We ran r²SCAN on magnesium indium oxide (MgIn10O16) (R3m, no. 160) and found that its lattice thermal conductivity along a at 300 K by the Boltzmann equation in r2SCAN is 7.93 W/(m K), its lattice thermal conductivity along b at 300 K by the Boltzmann equation in r2SCAN is 7.93 W/(m K), its lattice thermal conductivity along c at 300 K by the Boltzmann equation in r2SCAN is 5.78 W/(m K), its free path beyond which half of the heat is carried at 300 K by the Boltzmann equation in r2SCAN is 86.2 nm, its mean lattice thermal conductivity with one isotope of each element at 300 K by the Boltzmann equation in r2SCAN is 7.22 W/(m K) and its share of the heat-carrying phonons' scattering that is by four-phonon collisions at 300 K by the Boltzmann equation in r2SCAN is 4.0 %.
When clinoenstatite-type MgGeO3 is calculated with r2SCAN+rVV10, the lattice thermal conductivity along a at 300 K by the Boltzmann equation in r2SCAN is 12.07 W/(m K), the lattice thermal conductivity along b at 300 K by the Boltzmann equation in r2SCAN is 10.92 W/(m K), the lattice thermal conductivity along c at 300 K by the Boltzmann equation in r2SCAN is 18.07 W/(m K), the free path beyond which half of the heat is carried at 300 K by the Boltzmann equation in r2SCAN is 82.0 nm, the mean lattice thermal conductivity with one isotope of each element at 300 K by the Boltzmann equation in r2SCAN is 14.42 W/(m K) and the share of the heat-carrying phonons' scattering that is by four-phonon collisions at 300 K by the Boltzmann equation in r2SCAN is 3.1 %.
We ran r²SCAN on Ga4GeSb2Te (I-42m, no. 121) and found that its lattice thermal conductivity along a at 300 K by the Boltzmann equation in r2SCAN is 13.31 W/(m K), its lattice thermal conductivity along b at 300 K by the Boltzmann equation in r2SCAN is 13.31 W/(m K), its lattice thermal conductivity along c at 300 K by the Boltzmann equation in r2SCAN is 12.35 W/(m K), its free path beyond which half of the heat is carried at 300 K by the Boltzmann equation in r2SCAN is 126.3 nm, its mean lattice thermal conductivity with one isotope of each element at 300 K by the Boltzmann equation in r2SCAN is 13.29 W/(m K) and its share of the heat-carrying phonons' scattering that is by four-phonon collisions at 300 K by the Boltzmann equation in r2SCAN is 10.6 %.
When strontium tin sulfide (Sr2SnS4) (Pnma, no. 62) is calculated with r²SCAN, the lattice thermal conductivity along a at 300 K by the Boltzmann equation in r2SCAN is 1.62 W/(m K), the lattice thermal conductivity along b at 300 K by the Boltzmann equation in r2SCAN is 2.64 W/(m K), the lattice thermal conductivity along c at 300 K by the Boltzmann equation in r2SCAN is 2.93 W/(m K), the free path beyond which half of the heat is carried at 300 K by the Boltzmann equation in r2SCAN is 50.3 nm, the mean lattice thermal conductivity with one isotope of each element at 300 K by the Boltzmann equation in r2SCAN is 2.43 W/(m K) and the share of the heat-carrying phonons' scattering that is by four-phonon collisions at 300 K by the Boltzmann equation in r2SCAN is 10.3 %.
We ran r²SCAN on cadmium tantalum oxide (Cd4Ta2O9) (P-3c1, no. 165) and found that its lattice thermal conductivity along a at 300 K by the Boltzmann equation in r2SCAN is 3.61 W/(m K), its lattice thermal conductivity along b at 300 K by the Boltzmann equation in r2SCAN is 3.61 W/(m K), its lattice thermal conductivity along c at 300 K by the Boltzmann equation in r2SCAN is 3.65 W/(m K), its free path beyond which half of the heat is carried at 300 K by the Boltzmann equation in r2SCAN is 35.7 nm, its mean lattice thermal conductivity with one isotope of each element at 300 K by the Boltzmann equation in r2SCAN is 3.68 W/(m K) and its share of the heat-carrying phonons' scattering that is by four-phonon collisions at 300 K by the Boltzmann equation in r2SCAN is 9.1 %.
We ran r²SCAN on Sn3SiO8 (Immm, no. 71) and found that its lattice thermal conductivity along a at 300 K by the Boltzmann equation in r2SCAN is 22.56 W/(m K), its lattice thermal conductivity along b at 300 K by the Boltzmann equation in r2SCAN is 13.84 W/(m K), its lattice thermal conductivity along c at 300 K by the Boltzmann equation in r2SCAN is 17.58 W/(m K), its free path beyond which half of the heat is carried at 300 K by the Boltzmann equation in r2SCAN is 55.2 nm, its mean lattice thermal conductivity with one isotope of each element at 300 K by the Boltzmann equation in r2SCAN is 18.51 W/(m K) and its share of the heat-carrying phonons' scattering that is by four-phonon collisions at 300 K by the Boltzmann equation in r2SCAN is 4.8 %.
We ran r2SCAN+D4 on SiSeS (P21/c) and found that its lattice thermal conductivity along a at 300 K by the Boltzmann equation in r2SCAN is 1.17 W/(m K), its lattice thermal conductivity along b at 300 K by the Boltzmann equation in r2SCAN is 2.96 W/(m K), its lattice thermal conductivity along c at 300 K by the Boltzmann equation in r2SCAN is 5.98 W/(m K), its share of the heat-carrying phonons' scattering that is by four-phonon collisions at 300 K by the Boltzmann equation in r2SCAN is 15.0 %, its free path beyond which half of the heat is carried at 300 K by the Boltzmann equation in r2SCAN is 21.2 nm and its mean lattice thermal conductivity with one isotope of each element at 300 K by the Boltzmann equation in r2SCAN is 3.32 W/(m K).
When CuGaTe2 (I-42d) is measured, the thermal conductivity is 6.7 W/(m K) (300 K, less the electrons' part, lattice part). When chalcopyrite CuGaTe2 (I-42d) is calculated with r2SCAN+rVV10, the lattice thermal conductivity along a at 300 K by the Boltzmann equation in r2SCAN is 13.06 W/(m K), the lattice thermal conductivity along b at 300 K by the Boltzmann equation in r2SCAN is 13.06 W/(m K), the lattice thermal conductivity along c at 300 K by the Boltzmann equation in r2SCAN is 13.14 W/(m K), the free path beyond which half of the heat is carried at 300 K by the Boltzmann equation in r2SCAN is 191.3 nm, the mean lattice thermal conductivity with one isotope of each element at 300 K by the Boltzmann equation in r2SCAN is 13.36 W/(m K) and the share of the heat-carrying phonons' scattering that is by four-phonon collisions at 300 K by the Boltzmann equation in r2SCAN is 16.2 %.
We ran r²SCAN on Na3LaO3 (Pm-3m) and found that its lattice thermal conductivity along a at 300 K by the Boltzmann equation in r2SCAN is 5.63 W/(m K), its lattice thermal conductivity along b at 300 K by the Boltzmann equation in r2SCAN is 5.63 W/(m K), its lattice thermal conductivity along c at 300 K by the Boltzmann equation in r2SCAN is 5.63 W/(m K), its free path beyond which half of the heat is carried at 300 K by the Boltzmann equation in r2SCAN is 20.8 nm, its mean lattice thermal conductivity with one isotope of each element at 300 K by the Boltzmann equation in r2SCAN is 5.64 W/(m K) and its share of the heat-carrying phonons' scattering that is by four-phonon collisions in r2SCAN at 300 K is 17.88 %.
Experiment gives YAlO3 (Pnma) a thermal conductivity of 11 W/(m K) (orthorhombic) and a thermal conductivity of 11 W/(m K) (orthorhombic, single crystal, 300 K, undoped). When YAP (YAlO3) is calculated with r²SCAN, the lattice thermal conductivity along a at 300 K by the Boltzmann equation in r2SCAN is 9.97 W/(m K), the lattice thermal conductivity along b at 300 K by the Boltzmann equation in r2SCAN is 12.37 W/(m K), the lattice thermal conductivity along c at 300 K by the Boltzmann equation in r2SCAN is 11.72 W/(m K), the free path beyond which half of the heat is carried at 300 K by the Boltzmann equation in r2SCAN is 85.5 nm, the mean lattice thermal conductivity with one isotope of each element at 300 K by the Boltzmann equation in r2SCAN is 11.37 W/(m K) and the share of the heat-carrying phonons' scattering that is by four-phonon collisions at 300 K by the Boltzmann equation in r2SCAN is 3.3 %.
We ran r²SCAN on BaSeF (C2/m) and found that its lattice thermal conductivity along a at 300 K by the Boltzmann equation in r2SCAN is 2.37 W/(m K), its lattice thermal conductivity along b at 300 K by the Boltzmann equation in r2SCAN is 2.60 W/(m K), its lattice thermal conductivity along c at 300 K by the Boltzmann equation in r2SCAN is 1.68 W/(m K), its free path beyond which half of the heat is carried at 300 K by the Boltzmann equation in r2SCAN is 12.4 nm, its mean lattice thermal conductivity with one isotope of each element at 300 K by the Boltzmann equation in r2SCAN is 2.21 W/(m K) and its share of the heat-carrying phonons' scattering that is by four-phonon collisions at 300 K by the Boltzmann equation in r2SCAN is 11.4 %.
When beryllium tin antimonide (BeSnSb2) (I-42d, no. 122) is calculated with r2SCAN+rVV10, the lattice thermal conductivity along a at 300 K by the Boltzmann equation in r2SCAN is 21.05 W/(m K), the lattice thermal conductivity along b at 300 K by the Boltzmann equation in r2SCAN is 21.05 W/(m K), the lattice thermal conductivity along c at 300 K by the Boltzmann equation in r2SCAN is 18.41 W/(m K), the free path beyond which half of the heat is carried at 300 K by the Boltzmann equation in r2SCAN is 663.9 nm, the mean lattice thermal conductivity with one isotope of each element at 300 K by the Boltzmann equation in r2SCAN is 20.73 W/(m K) and the share of the heat-carrying phonons' scattering that is by four-phonon collisions at 300 K by the Boltzmann equation in r2SCAN is 7.5 %.
When Li3NbS4 (P-43m) is calculated with r²SCAN, the lattice thermal conductivity along a at 300 K by the Boltzmann equation in r2SCAN is 2.21 W/(m K), the lattice thermal conductivity along b at 300 K by the Boltzmann equation in r2SCAN is 2.21 W/(m K), the lattice thermal conductivity along c at 300 K by the Boltzmann equation in r2SCAN is 2.21 W/(m K), the free path beyond which half of the heat is carried at 300 K by the Boltzmann equation in r2SCAN is 30.2 nm, the mean lattice thermal conductivity with one isotope of each element at 300 K by the Boltzmann equation in r2SCAN is 2.22 W/(m K) and the share of the heat-carrying phonons' scattering that is by four-phonon collisions at 300 K by the Boltzmann equation in r2SCAN is 35.9 %.
When Ba2LuSbO6 (Fm-3m) is calculated with r²SCAN, the lattice thermal conductivity along a at 300 K by the Boltzmann equation in r2SCAN is 5.67 W/(m K), the lattice thermal conductivity along b at 300 K by the Boltzmann equation in r2SCAN is 5.67 W/(m K), the lattice thermal conductivity along c at 300 K by the Boltzmann equation in r2SCAN is 5.67 W/(m K), the free path beyond which half of the heat is carried at 300 K by the Boltzmann equation in r2SCAN is 12.0 nm, the mean lattice thermal conductivity with one isotope of each element at 300 K by the Boltzmann equation in r2SCAN is 5.68 W/(m K) and the share of the heat-carrying phonons' scattering that is by four-phonon collisions at 300 K by the Boltzmann equation in r2SCAN is 17.4 %.
We ran r²SCAN on SrGeO3 (P-1, no. 2) and found that its lattice thermal conductivity along a at 300 K by the Boltzmann equation in r2SCAN is 1.96 W/(m K), its lattice thermal conductivity along b at 300 K by the Boltzmann equation in r2SCAN is 2.07 W/(m K), its lattice thermal conductivity along c at 300 K by the Boltzmann equation in r2SCAN is 2.18 W/(m K), its free path beyond which half of the heat is carried at 300 K by the Boltzmann equation in r2SCAN is 30.6 nm, its mean lattice thermal conductivity with one isotope of each element at 300 K by the Boltzmann equation in r2SCAN is 2.16 W/(m K) and its share of the heat-carrying phonons' scattering that is by four-phonon collisions at 300 K by the Boltzmann equation in r2SCAN is 6.5 %.
When GaAlAsP (R3m, no. 160) is calculated with r²SCAN, the lattice thermal conductivity along a at 300 K by the Boltzmann equation in r2SCAN is 51.58 W/(m K), the lattice thermal conductivity along b at 300 K by the Boltzmann equation in r2SCAN is 51.58 W/(m K), the lattice thermal conductivity along c at 300 K by the Boltzmann equation in r2SCAN is 45.21 W/(m K), the free path beyond which half of the heat is carried at 300 K by the Boltzmann equation in r2SCAN is 282.0 nm, the mean lattice thermal conductivity with one isotope of each element at 300 K by the Boltzmann equation in r2SCAN is 50.81 W/(m K) and the share of the heat-carrying phonons' scattering that is by four-phonon collisions at 300 K by the Boltzmann equation in r2SCAN is 8.2 %.
We ran r²SCAN on magnesium cadmium selenide (Mg3CdSe4) (P-43m, no. 215) and found that its lattice thermal conductivity along a at 300 K by the Boltzmann equation in r2SCAN is 9.35 W/(m K), its lattice thermal conductivity along b at 300 K by the Boltzmann equation in r2SCAN is 9.35 W/(m K), its lattice thermal conductivity along c at 300 K by the Boltzmann equation in r2SCAN is 9.35 W/(m K), its free path beyond which half of the heat is carried at 300 K by the Boltzmann equation in r2SCAN is 105.2 nm, its mean lattice thermal conductivity with one isotope of each element at 300 K by the Boltzmann equation in r2SCAN is 9.79 W/(m K) and its share of the heat-carrying phonons' scattering that is by four-phonon collisions in r2SCAN at 300 K is 15.6 %.
When Mg4CdSe5 (P3m1) is calculated with r2SCAN+rVV10, the lattice thermal conductivity along a at 300 K by the Boltzmann equation in r2SCAN is 10.02 W/(m K), the lattice thermal conductivity along b at 300 K by the Boltzmann equation in r2SCAN is 10.02 W/(m K), the lattice thermal conductivity along c at 300 K by the Boltzmann equation in r2SCAN is 3.66 W/(m K), the free path beyond which half of the heat is carried at 300 K by the Boltzmann equation in r2SCAN is 47.6 nm, the mean lattice thermal conductivity with one isotope of each element at 300 K by the Boltzmann equation in r2SCAN is 8.41 W/(m K) and the share of the heat-carrying phonons' scattering that is by four-phonon collisions at 300 K by the Boltzmann equation in r2SCAN is 17.3 %.
We ran r²SCAN on magnesium zinc selenide (MgZn3Se4) (P-43m, no. 215) and found that its lattice thermal conductivity along a at 300 K by the Boltzmann equation in r2SCAN is 13.22 W/(m K), its lattice thermal conductivity along b at 300 K by the Boltzmann equation in r2SCAN is 13.22 W/(m K), its lattice thermal conductivity along c at 300 K by the Boltzmann equation in r2SCAN is 13.22 W/(m K), its free path beyond which half of the heat is carried at 300 K by the Boltzmann equation in r2SCAN is 108.0 nm, its mean lattice thermal conductivity with one isotope of each element at 300 K by the Boltzmann equation in r2SCAN is 13.94 W/(m K) and its share of the heat-carrying phonons' scattering that is by four-phonon collisions at 300 K by the Boltzmann equation in r2SCAN is 15.7 %.
When K3SbS4 (Cmc21) is calculated with r2SCAN+rVV10, the lattice thermal conductivity along a at 300 K by the Boltzmann equation in r2SCAN is 0.40 W/(m K), the lattice thermal conductivity along b at 300 K by the Boltzmann equation in r2SCAN is 0.45 W/(m K), the lattice thermal conductivity along c at 300 K by the Boltzmann equation in r2SCAN is 0.48 W/(m K), the free path beyond which half of the heat is carried at 300 K by the Boltzmann equation in r2SCAN is 1.7 nm, the mean lattice thermal conductivity with one isotope of each element at 300 K by the Boltzmann equation in r2SCAN is 0.45 W/(m K) and the share of the heat-carrying phonons' scattering that is by four-phonon collisions at 300 K by the Boltzmann equation in r2SCAN is 26.0 %.
When potassium neodymium oxide (KNdO2) (R-3m, no. 166) is calculated with r²SCAN, the lattice thermal conductivity along a at 300 K by the Boltzmann equation in r2SCAN is 8.16 W/(m K), the lattice thermal conductivity along b at 300 K by the Boltzmann equation in r2SCAN is 8.16 W/(m K), the lattice thermal conductivity along c at 300 K by the Boltzmann equation in r2SCAN is 3.26 W/(m K), the free path beyond which half of the heat is carried at 300 K by the Boltzmann equation in r2SCAN is 24.2 nm, the mean lattice thermal conductivity with one isotope of each element at 300 K by the Boltzmann equation in r2SCAN is 6.62 W/(m K) and the share of the heat-carrying phonons' scattering that is by four-phonon collisions at 300 K by the Boltzmann equation in r2SCAN is 9.5 %.
When Sr2Fe3O3Se2 (Pbam, no. 55) is calculated with r²SCAN (remark: without scattering by spins), the lattice thermal conductivity along a at 300 K by the Boltzmann equation in r2SCAN is 2.02 W/(m K), the lattice thermal conductivity along b at 300 K by the Boltzmann equation in r2SCAN is 1.33 W/(m K), the lattice thermal conductivity along c at 300 K by the Boltzmann equation in r2SCAN is 3.65 W/(m K), the mean lattice thermal conductivity with one isotope of each element at 300 K by the Boltzmann equation in r2SCAN is 2.35 W/(m K) and the lattice thermal conductivity in its best direction at 300 K by the Boltzmann equation in r2SCAN is 3.65 W/(m K).
When Y2GaN3 (C2/c) is calculated with r²SCAN, the lattice thermal conductivity along a at 300 K by the Boltzmann equation in r2SCAN is 2.24 W/(m K), the lattice thermal conductivity along b at 300 K by the Boltzmann equation in r2SCAN is 3.10 W/(m K), the lattice thermal conductivity along c at 300 K by the Boltzmann equation in r2SCAN is 2.79 W/(m K), the free path beyond which half of the heat is carried at 300 K by the Boltzmann equation in r2SCAN is 18.5 nm, the mean lattice thermal conductivity with one isotope of each element at 300 K by the Boltzmann equation in r2SCAN is 2.72 W/(m K) and the share of the heat-carrying phonons' scattering that is by four-phonon collisions at 300 K by the Boltzmann equation in r2SCAN is 10.0 %.
When chalcopyrite LiGaTe2 (I-42d) is calculated with r2SCAN+rVV10, the lattice thermal conductivity along a at 300 K by the Boltzmann equation in r2SCAN is 5.28 W/(m K), the lattice thermal conductivity along b at 300 K by the Boltzmann equation in r2SCAN is 5.28 W/(m K), the lattice thermal conductivity along c at 300 K by the Boltzmann equation in r2SCAN is 7.19 W/(m K), the free path beyond which half of the heat is carried at 300 K by the Boltzmann equation in r2SCAN is 104.6 nm, the mean lattice thermal conductivity with one isotope of each element at 300 K by the Boltzmann equation in r2SCAN is 6.09 W/(m K) and the share of the heat-carrying phonons' scattering that is by four-phonon collisions at 300 K by the Boltzmann equation in r2SCAN is 19.6 %.
When chalcopyrite AgAlS2 (I-42d) is calculated with r²SCAN, the lattice thermal conductivity along a at 300 K by the Boltzmann equation in r2SCAN is 1.14 W/(m K), the lattice thermal conductivity along b at 300 K by the Boltzmann equation in r2SCAN is 1.14 W/(m K), the lattice thermal conductivity along c at 300 K by the Boltzmann equation in r2SCAN is 1.08 W/(m K), the free path beyond which half of the heat is carried at 300 K by the Boltzmann equation in r2SCAN is 5.2 nm, the mean lattice thermal conductivity with one isotope of each element at 300 K by the Boltzmann equation in r2SCAN is 1.12 W/(m K) and the share of the heat-carrying phonons' scattering that is by four-phonon collisions at 300 K by the Boltzmann equation in r2SCAN is 30.9 %.
We ran r2SCAN+rVV10 on InGeAs (Imm2, no. 44) (remark: without scattering by electrons) and found that its lattice thermal conductivity along a at 300 K by the Boltzmann equation in r2SCAN is 17.43 W/(m K), its lattice thermal conductivity along b at 300 K by the Boltzmann equation in r2SCAN is 14.05 W/(m K), its lattice thermal conductivity along c at 300 K by the Boltzmann equation in r2SCAN is 15.47 W/(m K), its mean lattice thermal conductivity with one isotope of each element at 300 K by the Boltzmann equation in r2SCAN is 15.85 W/(m K) and its lattice thermal conductivity in its best direction at 300 K by the Boltzmann equation in r2SCAN is 17.43 W/(m K).
When Be2SnGeAs4 (I-4, no. 82) is calculated with r²SCAN, the lattice thermal conductivity along a at 300 K by the Boltzmann equation in r2SCAN is 31.72 W/(m K), the lattice thermal conductivity along b at 300 K by the Boltzmann equation in r2SCAN is 31.72 W/(m K), the lattice thermal conductivity along c at 300 K by the Boltzmann equation in r2SCAN is 26.57 W/(m K), the free path beyond which half of the heat is carried at 300 K by the Boltzmann equation in r2SCAN is 290.0 nm, the mean lattice thermal conductivity with one isotope of each element at 300 K by the Boltzmann equation in r2SCAN is 31.63 W/(m K) and the share of the heat-carrying phonons' scattering that is by four-phonon collisions at 300 K by the Boltzmann equation in r2SCAN is 6.4 %.
We ran r2SCAN+rVV10 on pyrite-type MgSe2 and found that its lattice thermal conductivity along a at 300 K by the Boltzmann equation in r2SCAN is 7.39 W/(m K), its lattice thermal conductivity along b at 300 K by the Boltzmann equation in r2SCAN is 7.39 W/(m K), its lattice thermal conductivity along c at 300 K by the Boltzmann equation in r2SCAN is 7.39 W/(m K), its free path beyond which half of the heat is carried at 300 K by the Boltzmann equation in r2SCAN is 42.0 nm, its mean lattice thermal conductivity with one isotope of each element at 300 K by the Boltzmann equation in r2SCAN is 7.99 W/(m K) and its share of the heat-carrying phonons' scattering that is by four-phonon collisions at 300 K by the Boltzmann equation in r2SCAN is 10.0 %.
We ran r²SCAN on lanthanum thorium selenide (La2ThSe5) (Pnma, no. 62) and found that its lattice thermal conductivity along a at 300 K by the Boltzmann equation in r2SCAN is 1.40 W/(m K), its lattice thermal conductivity along b at 300 K by the Boltzmann equation in r2SCAN is 1.74 W/(m K), its lattice thermal conductivity along c at 300 K by the Boltzmann equation in r2SCAN is 1.61 W/(m K), its free path beyond which half of the heat is carried at 300 K by the Boltzmann equation in r2SCAN is 23.3 nm, its mean lattice thermal conductivity with one isotope of each element at 300 K by the Boltzmann equation in r2SCAN is 1.60 W/(m K) and its share of the heat-carrying phonons' scattering that is by four-phonon collisions at 300 K by the Boltzmann equation in r2SCAN is 4.9 %.
We ran r2SCAN+rVV10 on Ga4SnSb2Se (I-42m, no. 121) and found that its lattice thermal conductivity along a at 300 K by the Boltzmann equation in r2SCAN is 11.65 W/(m K), its lattice thermal conductivity along b at 300 K by the Boltzmann equation in r2SCAN is 11.65 W/(m K), its lattice thermal conductivity along c at 300 K by the Boltzmann equation in r2SCAN is 9.66 W/(m K), its free path beyond which half of the heat is carried at 300 K by the Boltzmann equation in r2SCAN is 152.5 nm, its mean lattice thermal conductivity with one isotope of each element at 300 K by the Boltzmann equation in r2SCAN is 11.19 W/(m K) and its share of the heat-carrying phonons' scattering that is by four-phonon collisions at 300 K by the Boltzmann equation in r2SCAN is 12.9 %.
We ran r²SCAN on rhodium niobium oxide (RhNbO4) (C2/m, no. 12) and found that its lattice thermal conductivity along a at 300 K by the Boltzmann equation in r2SCAN is 18.36 W/(m K), its lattice thermal conductivity along b at 300 K by the Boltzmann equation in r2SCAN is 27.63 W/(m K), its lattice thermal conductivity along c at 300 K by the Boltzmann equation in r2SCAN is 19.29 W/(m K), its free path beyond which half of the heat is carried at 300 K by the Boltzmann equation in r2SCAN is 87.3 nm, its mean lattice thermal conductivity with one isotope of each element at 300 K by the Boltzmann equation in r2SCAN is 21.73 W/(m K) and its share of the heat-carrying phonons' scattering that is by four-phonon collisions at 300 K by the Boltzmann equation in r2SCAN is 3.5 %.
We ran r²SCAN on lithium titanium oxide (Li2Ti3O7) (P2_1/m, no. 11) and found that its lattice thermal conductivity along a at 300 K by the Boltzmann equation in r2SCAN is 2.55 W/(m K), its lattice thermal conductivity along b at 300 K by the Boltzmann equation in r2SCAN is 6.85 W/(m K), its lattice thermal conductivity along c at 300 K by the Boltzmann equation in r2SCAN is 4.97 W/(m K), its free path beyond which half of the heat is carried at 300 K by the Boltzmann equation in r2SCAN is 23.6 nm, its mean lattice thermal conductivity with one isotope of each element at 300 K by the Boltzmann equation in r2SCAN is 4.73 W/(m K) and its share of the heat-carrying phonons' scattering that is by four-phonon collisions at 300 K by the Boltzmann equation in r2SCAN is 6.5 %.